First-principles data

According to r²SCAN+rVV10, Ga substituting for Zn in BeZn3Se4 (P-43m) (1 in 12) has a theoretical widest gap near the Fermi level of 1.759 eV and a theoretical gap between filled and empty levels of 0.000 eV.

At the rMS-RPBEl level, CaCu2Sb2O4Se2 (C2/m) shows a density of states within about 0.4 eV of the Fermi level of 0.346 states/eV per atom.

At the vdW-DF-cx level, Mg substituting for Li in LiCl2 (P-1) (1 in 8) shows a net spin moment of the cell of 0.999 μB and a largest spin moment on one atom of 0.371 μB.

According to DFT (LDA), a (010)-oriented surface of Sc2NiAs (Amm2) (7.3 Å film) has a density of states within about 0.2 eV of the Fermi level of 0.836 states/eV per atom.

According to DFT-HSE06, Mg2Cd2S3Te (Cmmm) has a density of states within about 0.4 eV of the Fermi level of 0.048 states/eV per atom.

At the DFT-r2SCAN level, Cu substituting for Co in CoPtNi2Al2 (P4mm) (1 in 4) shows a substitution energy of -0.03 eV.

According to DFT-PBEsol, a neutral Al self-interstitial in CaAu8Al4 (C2/m) (26-atom cell, from the pure elements) has a formation energy of 0.44 eV.

According to DFT-PBEsol, HfTaGe (I4/mmm) has a formation energy of -0.62 eV/atom.

At the DFT-HSE06 level, Ta substituting for Zr in Zr2Ti3VC6 (P4/mmm) (1 in 8) shows a density of states within about 0.4 eV of the Fermi level of 0.196 states/eV per atom.

At the r²SCAN+SOC level, PtAgHg3Cu3 (Pmmm) (remark: doubtful: it includes the strain energy of another functional's geometry) shows a formation energy of 0.08 eV/atom.

According to DFT-r2SCAN, Pb3Se2Te (P-3m1) has a theoretical band gap of 0.81 eV.

At the MACE-MPA-0 (machine-learned potential) level, SnSiO4 (F-43m) shows a volume of 22.9 Å³/atom.

At the OFR2 level, MgCu2Zn10 (P-1) shows a density of states within about 0.4 eV of the Fermi level of 0.310 states/eV per atom.

At the PBEsol+DMFT level, a (110)-oriented surface of MnFe3Ni2 (P4mm) (4.0 Å film) shows a largest lasting moment of a d shell in the paramagnet of 3.743 μB and a largest instantaneous moment of a d shell of 3.855 μB.

At the PET-MAD-S 1.6 (machine-learned potential) level, Al2PBi (I-42d) shows a bulk modulus of 60 GPa.

At the DFT-r2SCAN level, the (100) surface of epsilon-HFeO2 (Pmn21) (8.3 Å film) shows a largest spin moment on one atom of 4.173 μB.

According to DFT (LDA), Ti2WMoC4 (R3m) has a density of states within about 0.2 eV of the Fermi level of 0.359 states/eV per atom.

As measured, MgS (Fm-3m) has a volume of 17.61 Å³/atom (diffraction). At the DFT (LDA) level, MgS (I-43m) shows a volume of 27.5 Å³/atom.

According to DFT-PBEsol, a (100)-oriented surface of Fe5Co3 (I4/mmm) (4.0 Å film) has a surface energy of 2.71 J/m2.

According to DFT-PBEsol, a (0001)-oriented surface of CrRh3 (P6_3/mmc) (6.3 Å film) has a theoretical band gap of 0.00 eV.

Experimentally, bulk Li2O (Fm-3m) has a band gap of 8.0 eV (single crystal). At the DFT-HSE06 level, a (311)-oriented surface of alpha-Li2O (9.7 Å film) shows a theoretical band gap of 3.88 eV.

According to DFT-HSE06, Co2Ni2Cu3 (Cm) has a theoretical band gap of 0.00 eV.

At the r²SCAN+SOC level, a (101)-oriented surface of Y5CuGa4 (P4/mmm) (6.8 Å film) shows a density of states within about 0.2 eV of the Fermi level of 0.680 states/eV per atom.

At the MACE-MPA-0 (machine-learned potential) level, VMoSi (P-62m) shows a bulk modulus of 193 GPa.

According to DFT-PBEsol, Ti5Cr (Cmmm) has a volume of 15.6 Å³/atom.

At the PBEsol0 level, Ba substituting for K in K2Ag2TiSe4 (C222) (1 in 8) shows a theoretical widest gap near the Fermi level of 1.453 eV, a theoretical gap between filled and empty levels of 0.918 eV, a net spin moment of the cell of 1 μB and a largest spin moment on one atom of 0.406 μB.

At the DFT (LDA) level, a (100)-oriented surface of MgPd8 (I4/mmm) (8.2 Å film) shows a density of states within about 0.2 eV of the Fermi level of 1.544 states/eV per atom.

According to DD-RSH-CAM, TlIn5S6 (P2_1/m) has a theoretical widest gap near the Fermi level of 1.865 eV and a theoretical gap between filled and empty levels of 1.865 eV.

At the DFT-r2SCAN level, the (010) surface of Sn2GeSi (Pm) (14.8 Å film, hydrogen-capped) shows a distance between the film's outermost nuclei other than H of 13.14 Å and a shortest distance between two atoms other than H of 2.410 Å.

At the r²SCAN+rVV10 level, FrMnBr3 (P6_3/mmc) (remark: not the ground state; doubtful: it includes the strain energy of another functional's geometry) shows a formation energy of -1.79 eV/atom.

At the r²SCAN+rVV10 level, Si substituting for Sb in FrNa2SbS4 (I-42m) (1 in 4) shows a net spin moment of the cell of 1 μB and a largest spin moment on one atom of 0.152 μB.

At the optB88-vdW level, Y substituting for W in W (Im-3m) (1 in 32) shows a density of states within about 0.4 eV of the Fermi level of 0.453 states/eV per atom.